cubic Ba2BiTaO6 (Fm-3m), -2% uniaxial strain along [001]; HSE06@PBE; computed band gap 3.78 eV [experiment: Ba2BiTaO6 (R-3): band gap = 3.2 eV (film, 40 nm, optical absorption)]
MoZr2TiSi8 (Amm2), on the lattice of HfZr2TiSi8; PBEsol; computed band gap 0.00 eV